Sr5Cr3O12Cl (P63): calculated and measured properties

### Volume
| source | value | notes |
|---|---|---|
| r2SCAN+U | 15.48 Å³/atom | calculated |
| expt. | 15.49 Å³/atom | diffraction |